compound & space group & case & theory & remark & result & observed \\
\hline
InAlO3 & No. 155 & R32 ordering, 88% unlike pairs & GGA-PBE & - & total energy with respect to the R32 configuration with 75% unlike-atom pairs 23.37 meV/atom & - \\
In2GaAlO6 & No. 146 & under +2.25% shear between [1-100] and [0001] & HSE06@PBE & - & calculated band gap 3.48 eV & - \\
GaAl3As3Sb & No. 160 & - & GGA-PBEsol & - & shear modulus (VRH average) 36.20 GPa; VRH-averaged elastic modulus E 91.62 GPa; c11 119.4 GPa; c12 39.83 GPa; c13 34.23 GPa & - \\
Fe3CoB2 & Fmm2 & -1.6% biaxial strain in the (010) plane & DFT-LDA & - & total magnetic moment per atom 0.81 μ_B/atom & - \\
TaWMo2Se8 & No. 25 & (010)-plane biaxial strain: +1.5% & r2SCAN+D3(BJ) & - & average volume per atom 21.3 Å³/atom & - \\
ScHf5 & No. 189 & - & GGA-PBE & - & average volume per atom 22.6 Å³/atom & - \\
SnZnSSe & - & sheet & GGA-PBEsol & doubtful & CBM depth below vacuum 4.73 eV & - \\
Hf2NiCu & No. 38 & (010)-plane biaxial strain: +1.6% & GGA-PBEsol & - & average volume per atom 16.3 Å³/atom & - \\
MnCo3Fe8O16 & No. 115 & - & PBE+U & - & total magnetic moment per atom 0.93 μ_B/atom & Co0.75Mn0.25Fe2O4 (alloy, Fd-3m): saturation moment per atom 0.4232 μB (nanostructure, 5 K, SQUID magnetometry to 50 kOe) \\
SnSiO4 & C2 & +3% biaxial strain in the (100) plane, other dimensions held & SevenNet-0 (machine-learned potential) & - & energy relative to the unstrained structure 6.519 meV/atom; half-trace of the in-plane stress tensor (compression negative) 1.924 GPa & - \\
Ga2Al2AsSb3 & No. 160 & - & GGA-PBEsol & doubtful: the gap is so narrow that the bands may be inverted & electron effective mass 0.07 m_0 & - \\
ordered Ga0.5In1.5O3 & No. 146 & - & DFT-LDA & - & E_form -1.92 eV/atom & - \\